Calculated properties

Calculations on B2 Co2 Sc1 [I4/mmm] with PBEsol, quasi-harmonic to first order yield an orientationally averaged linear TEC α at T = 300 K (GGA-PBEsol) of 8.3 ppm/K, an average linear thermal expansion coefficient from 300 to 1000 K calculated with PBEsol of 9.6 ppm/K, a PBEsol Grüneisen parameter γ at 300 K of 1.50 and a PBEsol thermal pressure coefficient at 300 K of 4.93 MPa/K.
With PBEsol, quasi-harmonic to first order, we obtain for Al1 Fe4 Zr1 [F-43m] an orientationally averaged linear TEC α at T = 300 K (GGA-PBEsol) of 7.53 ppm/K, an average linear thermal expansion coefficient from 300 to 1000 K calculated with PBEsol of 8.0 ppm/K, a PBEsol Grüneisen parameter γ at 300 K of 1.38 and a PBEsol thermal pressure coefficient at 300 K of 4.12 MPa/K.
With PBEsol, quasi-harmonic to first order, we obtain for Nd3 Te4 [I-43d] an orientationally averaged linear TEC α at T = 300 K (GGA-PBEsol) of 17.0 ppm/K, an average linear thermal expansion coefficient from 300 to 1000 K calculated with PBEsol of 17.4 ppm/K, a PBEsol Grüneisen parameter γ at 300 K of 2.22 and a PBEsol thermal pressure coefficient at 300 K of 3.10 MPa/K.
With PBEsol, quasi-harmonic to first order, we obtain for ε-FeSi [P213] an orientationally averaged linear TEC α at T = 300 K (GGA-PBEsol) of 7.4 ppm/K, an average linear thermal expansion coefficient from 300 to 1000 K calculated with PBEsol of 8.6 ppm/K, a PBEsol Grüneisen parameter γ at 300 K of 1.58 and a PBEsol thermal pressure coefficient at 300 K of 5.21 MPa/K. Measurements on it find a linear thermal expansion coefficient of 15.7 10⁻⁶/K (polycrystal, 273 K, dilatometry).